Simulation summary

Crystal  Symmetry  System  Method  Remark  Result  observed
In2Al2As3Sb  R3m  +3% uniaxial strain along [1-100], other dimensions held  DFT-PBEsol  -  lowest zone-center optical phonon frequency (negative if imaginary) 30.48 cm-1  -
MgSiO3  C2/m  -  DFT-PBEsol  -  lowest zone-center optical phonon frequency (negative if imaginary) 147.1 cm-1; relative permittivity ε_r (electronic contribution, averaged over directions) 3.003; average lattice thermal conductivity at 300 K 24.86 W/mK; average lattice thermal conductivity of the isotopically pure crystal at 300 K 25.34 W/mK; mean long-wavelength refractive index 1.733  MgSiO3 (Pbca): electronic permittivity = 2.76 (along a, 60 K, polarised infrared reflectance); MgSiO3 (enstatite): refractive index = 1.65 (approximate average index); MgSiO3 (enstatite, Pbca): thermal conductivity = 4.34 W/(m K) (293 K)
L12 TiAl3  Pm-3m  -  HSEsol  -  lowest zone-center optical phonon frequency (negative if imaginary) 275.2 cm-1  -
tetragonal MgNb2Rh3  No. 123  -  PET-OMat-S (machine-learned potential)  -  lowest zone-center optical phonon frequency (negative if imaginary) 79.47 cm-1  -
trigonal O6PbRuTe  No. 149  -2% biaxial strain parallel to (0001)  DFT-PBEsol  -  lowest zone-center optical phonon frequency (negative if imaginary) 81.74 cm-1  -
TiAuIn2  P4/mmm  -3.6% uniaxial strain along [001], other dimensions held  DFT (r2SCAN)  -  lowest zone-center optical phonon frequency (negative if imaginary) 64.56 cm-1  -
tetragonal InSn  No. 123  -  DFT-PBEsol  -  lowest zone-center optical phonon frequency (negative if imaginary) 26.19 cm-1  -
Mg4P6N12S  I-43m  -  DFT-PBEsol  -  lowest zone-center optical phonon frequency (negative if imaginary) 164.7 cm-1  -
monoclinic As2NaO7Y  No. 5  under uniaxial strain of -1% in the [100] direction  DFT (r2SCAN)  -  lowest zone-center optical phonon frequency (negative if imaginary) 30.81 cm-1; relative permittivity ε_r (electronic contribution, averaged over directions) 2.901; mean long-wavelength refractive index 1.703  -
orthorhombic Al3CuRu2  No. 65  -  DFT-PBEsol  -  lowest zone-center optical phonon frequency (negative if imaginary) 132.7 cm-1; electron-phonon coupling constant λ 0.306; electron mean free path at 300 K 14.13 nm  -
trigonal Cd2MgS2Te  No. 156  under 3 GPa  hybrid DFT (HSE06)  -  lowest zone-center optical phonon frequency (negative if imaginary) 30.31 cm-1  -
RbK3Na4S4  I4mm  +5.4% shear strain between [100] and [001]  DFT-PBEsol  -  lowest zone-center optical phonon frequency (negative if imaginary) 68.27 cm-1; relative permittivity ε_r (electronic contribution, averaged over directions) 3.623; mean long-wavelength refractive index 1.903  -
orthorhombic MnNi5  No. 65  under +1.12% shear between [100] and [010]  MEAM (force field)  -  lowest zone-center optical phonon frequency (negative if imaginary) 180.9 cm-1  -
monoclinic Al2AuIS3  No. 8  -  DFT-PBEsol  -  lowest zone-center optical phonon frequency (negative if imaginary) -33.64 cm-1  -
L12 Ni3Sn  -  under uniaxial strain of +0.8% in the [001] direction  PET-OMAD-S (machine-learned potential)  -  lowest zone-center optical phonon frequency (negative if imaginary) 144.3 cm-1  -
orthorhombic NbTa2W5  No. 25  -  PET-OMAD-S (machine-learned potential)  -  lowest zone-center optical phonon frequency (negative if imaginary) 102.7 cm-1  -
monoclinic Cd4MgSe5TeZn  No. 8  -2% biaxial strain parallel to (001)  hybrid DFT (HSE06)  -  lowest zone-center optical phonon frequency (negative if imaginary) 34.59 cm-1  -
monoclinic Cu2Ga2Se3Te  No. 5  under +3.6% shear between [100] and [010]  hybrid DFT (HSE06)  -  lowest zone-center optical phonon frequency (negative if imaginary) 61.21 cm-1  -
trigonal Ba3SeTe2  No. 164  -  DFT-PBEsol  -  lowest zone-center optical phonon frequency (negative if imaginary) 56.04 cm-1; average lattice thermal conductivity at 300 K 4.291 W/mK; phonon thermal conductivity κ_ph in the plane normal to c at 300 K 4.087 W/mK; κ_L along the c axis at 300 K 4.700 W/mK; average lattice thermal conductivity of the isotopically pure crystal at 300 K 4.365 W/mK  -
tetragonal Mo2NiPtTi8  No. 139  +0.75% biaxial strain parallel to (100)  EAM (force field)  -  lowest zone-center optical phonon frequency (negative if imaginary) 58.31 cm-1  -
L10 IrNb  -  +1.6% biaxial strain parallel to (110)  DFT-PBEsol  -  lowest zone-center optical phonon frequency (negative if imaginary) 142.7 cm-1  -
monoclinic Li2S3ScSeY  No. 6  -  DFT (r2SCAN)  -  lowest zone-center optical phonon frequency (negative if imaginary) 84.60 cm-1; relative permittivity ε_r (electronic contribution, averaged over directions) 5.949; mean long-wavelength refractive index 2.439  -
orthorhombic PdTa  No. 51  -  DFT-PBEsol  -  lowest zone-center optical phonon frequency (negative if imaginary) 42.70 cm-1  -
c-hafnium(IV) nitride  -  under uniaxial strain of -1.5% in the [110] direction  DFT (r2SCAN)  -  lowest zone-center optical phonon frequency (negative if imaginary) 92.24 cm-1  -
tetragonal LuO4Sb  No. 88  -  PET-OMat-S+D3(BJ) (machine-learned potential)  -  lowest zone-center optical phonon frequency (negative if imaginary) 23.76 cm-1  -
Hf3Ru3BP2  P-62m  -  PET-OMat-S (machine-learned potential)  -  lowest zone-center optical phonon frequency (negative if imaginary) 97.79 cm-1  -
Fe3Ir  Pm-3n  -  DFT (r2SCAN)  doubtful  lowest zone-center optical phonon frequency (negative if imaginary) 118.6 cm-1  -
cubic MnNiTaTi  No. 216  -0.5% biaxial strain parallel to (001)  PET-MAD-S 1.6 (machine-learned potential)  -  lowest zone-center optical phonon frequency (negative if imaginary) 76.66 cm-1  -
Ag3VTe4  P-43m  +1% biaxial strain in the (110) plane  DFT-PBEsol  -  lowest zone-center optical phonon frequency (negative if imaginary) 36.05 cm-1  -
orthorhombic zinc gallate (ZnGa2O4)  No. 63  -  MACE-MPA-0 (machine-learned potential)  -  lowest zone-center optical phonon frequency (negative if imaginary) -40.69 cm-1  -
rutile germanium dioxide  -  under +3% shear between [001] and [110]  DFT-PBEsol  -  lowest zone-center optical phonon frequency (negative if imaginary) 148.2 cm-1; relative permittivity ε_r (electronic contribution, averaged over directions) 4.469; mean long-wavelength refractive index 2.114  unstrained GeO2 (P42/mnm): electronic permittivity = 4.4 (along c); unstrained GeO2 (tetragonal, rutile, P42/mnm): refractive index = 2.05
tetragonal BaBrCl  No. 129  -  DFT (r2SCAN)  -  lowest zone-center optical phonon frequency (negative if imaginary) 60.35 cm-1; average lattice thermal conductivity at 300 K 1.942 W/mK; phonon thermal conductivity κ_ph in the plane normal to c at 300 K 2.052 W/mK; κ_L along the c axis at 300 K 1.721 W/mK; average lattice thermal conductivity of the isotopically pure crystal at 300 K 1.949 W/mK  -